Calculated properties

tetragonal ordered Ta0.5Nb0.5C (P4/mmm, tetragonal), -1.5% biaxial strain in the (110) plane
functional: GGA-PBE
D(E) averaged from about 0.2 eV below to about 0.2 eV above EF: 0.321 states/eV per atom
mean carrier speed at the Fermi energy: 8.921 10⁵ m/s

rutile WO2 (P42/mnm)
functional: PET-OMAD-S (machine-learned potential)
elastic tensor component C44: 127.4 GPa
Poisson's ratio (Hill): 0.296

tetragonal NaLaTi2O6 (I-42m, tetragonal), -2.25% uniaxial strain along [001]
functional: GGA-PBE
cell volume per atom: 12 Å3/atom

cubic InN (F-43m, cubic)
functional: LDA
cell volume per atom: 15 Å3/atom
measured: InN (P63mc): volume = 15.39 Å³/atom (diffraction)

CaPbZrTiO6 (Pm), +3% biaxial strain in the (010) plane
functional: SCAN
remark: doubtful
directional harmonic mean hole mass ⟨1/mh*⟩⁻¹: 1.769 m_e

monoclinic Ag2H2OSe (Pm, monoclinic), +1.5% shear strain between [010] and [100]
functional: MACE-MPA-0 (machine-learned potential)
strain energy Es: 0.064 meV atom⁻¹
τ: 0.082 GPa

monoclinic GeHf2O6 (C2, monoclinic)
functional: GGA-PBE
directional harmonic mean hole mass ⟨1/mh*⟩⁻¹: 3.963 m_e

Sr2SnZrO6 (P4/mmm)
functional: SevenNet-0 (machine-learned potential)
cell volume per atom: 14 Å3/atom